Calculated properties

We ran GAM on WSSe in P3m1 (P3m1-type order, 33% pairs of dissimilar atoms) (remark: doubtful: it includes the strain energy of another functional's geometry) and found that its E_rel (reference: P3m1 ordering, 13% unlike pairs) is 0.047 meV/atom. When Li2BaNb2O7 in I4/mmm is calculated with TASK, the hole effective mass (harmonic mean over directions) is 1.611 m₀. When Cd6La2SiGe in Amm2 is calculated with SG4, the calculated electronic band gap is 0.00 eV. We ran revTPSS on BaPdS3 in P63/mmc and found that its calculated smallest direct gap is 0.507 eV. When CrVO4 in C2/m is calculated with PBEsol, the maximum atom-resolved spin moment is 2.152 Bohr magnetons. Experimentally, CrVO4 (Cmcm) has an ordered moment of 2.1 μB (powder, for Cr, 4.2 K, low-resolution neutron diffraction). When Bi2TiHf3As2 in P3m1 is calculated with r²SCAN, the near-Fermi-level density of states (DOS, window half-width ≈ 0.4 eV) is 0.349 states/eV per atom. When RhSb2 in P21/c (+1.2% uniaxial strain along [100]) is calculated with PET-MAD-S 1.6 (machine-learned potential), the cell volume per atom is 22.4 A^3/atom. Experimentally, unstrained RhSb2 (P21/c) has a volume of 21.58 Å³/atom (diffraction). We ran PET-MAD-S 1.6 (machine-learned potential) on CdRb2GeSe4 in I-4 and found that its incompressibility is 24 GPa. We ran HSE06 on AgRbF6 in R-3 (remark: doubtful: two programs disagree under PBEsol) and found that its calculated smallest direct gap is 3.771 eV and its hole effective mass (harmonic mean over directions) is 5.389 m₀. When SnMo2Se8 in P-3m1 is calculated with rVV10, the elastic stiffness coefficient c33 is 30.82 GPa, the elastic stiffness coefficient c44 is 8.68 GPa and the Poisson's ratio from the Hill-averaged bulk and shear moduli is 0.422. We ran OFR2 on NbTa2Fe3 in P4/mmm and found that its cell volume per atom is 14.0 A^3/atom. When RuCoP2 in P2_1/m is calculated with r²SCAN, the calculated electronic band gap is 0.00 eV. When AlInPSb in P3m1 is calculated with LDA, the near-Fermi-level density of states (DOS, window half-width ≈ 0.2 eV) is 0.083 states/eV per atom. When Cu4Se3 in I41/amd is calculated with PBEsol+DMFT, the largest local d moment surviving at long times in the paramagnet is 0.017 Bohr magnetons, the largest equal-time local magnetic moment of any d shell is 0.320 Bohr magnetons and the quasiparticle mass enhancement is 1.002. When NbTi2VO8 in Cmm2 is calculated with optB88-vdW, the total magnetic moment per atom is 0.17 μ_B/atom. When Sn3Pb3S4Se2 in P3m1 (-3% uniaxial strain parallel to [11-20]) is calculated with HSE06 (remark: doubtful: the cells may differ in a second way, such as a distortion that only some of them made, so their differences needn't come from the stated change), the cell volume per atom is 26.6 A^3/atom. We ran r²SCAN+rVV10 on CrP2Se6 in R3 and found that its total magnetic moment per atom is 0.22 μ_B/atom. When HgCdSeTe in R3m is calculated with r²SCAN, the lowest zone-center optical phonon frequency (negative if imaginary) is 22.13 cm^-1. When WAl5 in R32 (+2% biaxial strain in the (10-10) plane) is calculated with r²SCAN, the cell volume per atom is 15.6 A^3/atom. We ran r²SCAN on PbAs in P-3m1 and found that its near-Fermi-level density of states (DOS, window half-width ≈ 0.2 eV) is 0.273 states/eV per atom and its Fermi velocity averaged over the Fermi surface is 6.777 10⁵ m/s. We ran MACE-MPA-0 (machine-learned potential) on In4RhLa2Si2 in I4/mmm and found that its cell volume per atom is 24.1 A^3/atom. When Cu2Ag2Ni3 in C2/m is calculated with HSE06 (remark: doubtful: it relaxed to a cell whose proportions differ from the given one's by over 8%), the near-Fermi-level density of states (DOS, window half-width ≈ 0.2 eV) is 0.263 states/eV per atom, the spin polarisation in the vicinity of the Fermi level is -14.48 % and the maximum atom-resolved spin moment is 0.984 Bohr magnetons. When C4H5F3O3 in P-1 (at a pressure of 3 GPa) is calculated with HSE06+BSE, the lowest direct exciton binding energy is 3.850 eV, the optical gap (lowest bright exciton) is 5.446 eV and the refractive index at λ = 589 nm from the Bethe–Salpeter equation is 1.612. We ran PBEsol on GaSc5P6 in P4/mmm and found that its cell volume per atom is 18.0 A^3/atom. When AlMnB in C2/m (+3.6% (001) biaxial strain) is calculated with r²SCAN+rVV10 (remark: doubtful: the gap is so narrow that the bands may be crossed or inverted), the calculated electronic band gap is 0.07 eV. We ran PBEsol+SOC on C14H24CoN2O15As4 in C2/c and found that its total magnetic moment per atom is 0.05 μ_B/atom. When ordered Al0.6In0.4N in Immm is calculated with r²SCAN (remark: without LO-TO splitting), the highest-frequency Γ mode without LO–TO splitting is 748 cm^-1. When InAsSTe2 in Imm2 is calculated with PBEsol, the ΔEf is -0.06 eV/atom. We ran GFN1-xTB (tight binding) on B4N2PAs in Cm (remark: doubtful: it relaxed to a cell whose proportions differ from the given one's by over 8%) and found that its cell volume per atom is 9.9 A^3/atom. When C2N4O4S3 in C2/c (-3% (001) biaxial strain, out-of-plane dimension fixed) is calculated with LDA, the hole effective mass (harmonic mean over directions) is 4.732 m₀. We ran PET-OMAD-S (machine-learned potential) on Pt3NiSi8 in Pm-3m (+2.4% (110) biaxial strain) and found that its strain energy Es is 7.181 meV/atom and its mean in-plane stress (negative in compression) is 3.439 GPa. We ran HISS on Sn2AuCu9 in P4/mmm (in the Pd9AuSn2 lattice) and found that its calculated electronic band gap is 0.00 eV.